DFT results

Crystal, Space group, System, Method, Remark, Result, experimental value
Ti2PbSiO8, No. 156, -, GGA-PBE, -, directional harmonic mean hole mass ⟨1/mh*⟩⁻¹ 3.426 mₑ, -
WMoSe4, -, "sheet, -0.5% biaxial strain in its plane", GFN1-xTB (tight binding), -, calculated bandgap 1.7 eV, -
BiSbSe3, Pnma, -3% uniaxial strain along [010], HSE06@PBE, -, "calculated direct gap Eg,dir 1.232 eV", -
Pd, -, -2% biaxial strain in the (001) plane, LDA, -, mean density of states in a window of roughly ±0.2 eV centred on EF 2.006 states/eV per atom; ⟨vF⟩ 3.144 10⁵ m/s; energy difference ΔE with respect to the unstrained lattice 6.196 meV atom⁻¹; average in-plane stress (σxx + σyy)/2 (tensile > 0) -3.950 GPa, -
SnGe2C3, No. 8, -, revPBE, doubtful: it includes the strain energy of another functional's geometry, energy relative to the ordered Imm2 structure 17.29 meV atom⁻¹, -
TiCo, No. 164, -, EAM (force field), -, atomic volume 14 Å3/atom, -
LuYLa4O9, No. 8, -, MACE-MPA-0 (machine-learned potential), -, atomic volume 16 Å3/atom, -
wolframite WNiO4, -, +1.2% uniaxial strain along [100], CHGNet 0.3.0 (machine-learned potential), -, atomic volume 11 Å3/atom, unstrained WNiO4 (P2/c): volume 10.65 Å³/atom (diffraction)